intermetallic Ni3InBi in P-6m2, #187, cadmium-on-indium substitution, sublattice concentration 1/6 by DFT-PBE → lattice parameter a 4.324 angstrom, lattice constant c 5.202 angstrom, average distance from the dopant site to its 8 nearest neighbors 2.796 angstrom, relative change in volume per atom -0.006 %
Zr2CN in R-3m by DFT-PBEsol → volume per atom 12.3 A^3/atom
Br3Cl3Cr2 in R3, #146, two-dimensional structure, 2 layers thick by MS2 → magnetic moment 0.75 μ_B/atom
Pb4SnSe5 (lead tin selenide) in I4/mmm, #139 by DFT-PBE (remark: doubtful: it includes the strain energy of another functional's geometry) → formation energy per atom -0.55 eV per atom
TiCoSi in P-62m by DFT-PBEsol → lattice parameter a 5.966 angstrom, lattice constant c 3.685 angstrom
CNTi2 in P4/mmm, #123, (110) face, 6.4 Å thick by DFT (LDA) → DOS within ~0.2 eV of E_F 0.322 states/eV per atom
Sb2Se2Te, neutral missing antimony atom (next to 3 Se and 3 Te) in a sheet, relative to the pure elements, supercell of 35 atoms by DFT (LDA) → E_f 2.00 eV
ZnHgTe2 in Cm by DFT-PBEsol → volume per atom 30.9 A^3/atom
Zn2SSe in Pmc21, (010) surface, 13.7 Å film by DFT-PBEsol (remark: doubtful: it includes the strain energy of another functional's geometry) → surface energy σ 0.46 J m⁻²
GeO8SiSn2 in Immm, #71 by DFT-PBEsol (remark: doubtful: it includes the strain energy of another functional's geometry) → mixing energy relative to SnGeO4 and SnSiO4 in the Cmmm structure 3.316 meV per atom
C2Hf3N2Ti in P4mm, #99, neutral missing carbon atom (next to 5 Hf and 1 Ti), 32-atom supercell by DFT-PBE → mean outward relaxation of the nearest neighbours around the defect 0.083 angstrom, maximum host-atom displacement 0.157 angstrom
α-PbO2-type GeO2, (001) face, 9.7 Å thick by PBE0@PBE → computed energy gap 4.73 eV [lab value: bulk GeO2 (rutile, P42/mnm): band gap = 4.68 eV (10 K, optical absorption)]